Simulation summary

Within DFT-r2SCAN, nickel beryllium hydride (Ni8Be8H) in P4/mmm, tetragonal is found to have an E_f of -0.39 eV/atom.
Zn3BeS4 in Pmn21 was studied in r²SCAN+rVV10, where its shear modulus of elasticity equals 41 GPa and its elastic modulus (E) equals 107 GPa.
mercury scandium hafnium sulfide (HgSc2HfS6) in I41/amd, tetragonal was studied in DFT-r2SCAN, where its magnetic moment per atom equals 0.00 μ_B/atom.
The (111) surface of ZrIrPt2 in P4/mmm was studied in DFT-r2SCAN, where its surface energy equals 2.23 J/m^2.
Within DFT-HSE06, Sr2ScTaSi2O10 in P-1, triclinic is found to have a theoretical VBM–CBM gap of 5.56 eV.
Within DFT-r2SCAN, BiNi4O8 in R-3m is found to have an E_f of -1.01 eV/atom.
the Hg2(OH)F3·H2O(100) surface in P21/m, monoclinic was studied in HSE06, as a correction to r²SCAN+rVV10 (remark: from the mean of two faces 0.3 eV apart; about 0.5 eV more on a face of like energy; the crystal distorts in a learned potential), where its ionization energy I from DFT-HSE06 equals 8.25 eV and its HSE06 electron affinity of the most stable surface equals 4.88 eV.
Within DFT-r2SCAN, the (201) surface of barium platinum germanide (BaPtGe) in P213, cubic is found to have a workfunction of 3.16 eV.
Within DFT-r2SCAN, NiPSe in Pbca, orthorhombic is found to have a mean atomic volume of 15.6 Å^3/atom.
SrCaY2Sc4Ga2Si2S4 in P21/m, monoclinic was studied in DFT-r2SCAN, where its bulk modulus B equals 82 GPa.
Interstitial He in LuNi2Al3 in P6/mmm was studied in DFT-r2SCAN (remark: in a cell of 18 atoms), where its interstitial helium binding energy equals -2.03 eV and its effective volume of one added helium atom equals 5.8 Å^3.
strontium neodymium oxide (SrNd2O4) in Cmcm, orthorhombic was studied in DFT-PBEsol, where its calculated density equals 6.42 g cm⁻³ and its ΔE vs. competing phases equals 60 meV atom⁻¹.
Within DFT-r2SCAN, La4RhSn4 intermetallic in C2/m, monoclinic is found to have an E_f of -0.90 eV/atom.
YBi3O6 in R-3 was studied in DFT-HSE06, where its theoretical direct gap E_g^dir equals 3.62 eV.
Within DFT-r2SCAN, the AlB2-type YB2(10-11) surface is found to have a surface energy of 1.80 J/m^2.
The (101) surface of silver gallium oxide (Ag5Ga6O12) in Pmmn, orthorhombic was studied in DFT-r2SCAN, where its workfunction equals 5.77 eV.
CaMgAl2Sn2N6 in Cm, monoclinic was studied in DFT-HSE06, where its theoretical direct gap E_g^dir equals 2.63 eV, its theoretical band gap with SOC equals 2.34 eV, its calculated density equals 4.58 g cm⁻³ and its ΔE vs. competing phases equals 32 meV atom⁻¹.
Within DFT-r2SCAN, the (001) surface of scandium hafnium germanide (Sc2HfGe3) in Cmcm, orthorhombic is found to have a surface energy of 1.18 J/m^2.
Within DFT-r2SCAN, iron aluminum nitride (FeAlN2) in Pna21, orthorhombic is found to have a theoretical VBM–CBM gap of 1.72 eV.
Within a photodiode's simulation (drift-diffusion, with HSE06's gap and AMSET on r²SCAN's bands), calcium lanthanum hydride (Ca3LaH9) in P-3m1, trigonal (wavelength: 450, thickness: 1000, diameter: 30, bias: 2, gap: HSE06, bands: semilocal) is found to have a photodiode 3 dB bandwidth of 13.05 GHz, a quantum efficiency η at λ = 450 nm of 57 %, an efficiency-bandwidth product of 7.50 GHz and a photocurrent density at saturation of 2078.4 A/cm².
yttrium nitride (YN) in P63/mmc, hexagonal was studied in r²SCANh, where its mean atomic volume equals 17.1 Å^3/atom. When YN (Fm-3m) is measured, the volume is 14.50 Å³/atom (diffraction).
Ga23TaB8N32 in P1, triclinic was studied in DFT-HSE06, where its mean atomic volume equals 10.5 Å^3/atom.
Within DFT-r2SCAN, KAl7Si2F30 in R-3m, rhombohedral is found to have a calculated density of 2.38 g cm⁻³, a ΔE vs. competing phases of 31 meV atom⁻¹ and an energy of cohesion of 5.24 eV/atom.
Within DFT-r2SCAN, the (010) surface of strontium tin telluride (SrSnTe2) in Pm, monoclinic is found to have a surface energy of 0.37 J/m^2.
Rb4Hf2B7N7F12 in P3 was studied in DFT-r2SCAN, where its E_f equals -2.65 eV/atom.
Cs2InBTe5 in Cc, monoclinic was studied in r²SCAN+rVV10, where its bulk modulus B equals 14 GPa.
RaSiTeSe2 in Pnma, orthorhombic was studied in DFT-r2SCAN, where its E_f equals -1.13 eV/atom.
Ca5Si2O8(CO3) in P21/c was studied in DFT-HSE06, where its theoretical VBM–CBM gap equals 6.39 eV.
MgPtMoO6 in P312 was studied in DD-r²SCANH with spin-orbit coupling, where its DD-r²SCANH E_g(min. direct) − E_g(fundamental) equals 0.00 eV.
The (01-12) surface of tantalum manganese silicide (TaMn7Si8) in R3, rhombohedral was studied in DFT-r2SCAN, where its E_ad (intact NH3, r2SCAN) equals -1.09 eV.
ThSiC2 in P21/c, monoclinic was studied in DFT-HSE06, where its theoretical VBM–CBM gap equals 1.62 eV.
Within DFT-r2SCAN, titanium tantalum carbide (Ti3TaC4) in I4/mmm, tetragonal is found to have a calculated density of 7.44 g cm⁻³, a ΔE vs. competing phases of -3 meV atom⁻¹, an energy of cohesion of 7.53 eV/atom and a D(E_F) of 0.22 per eV per atom.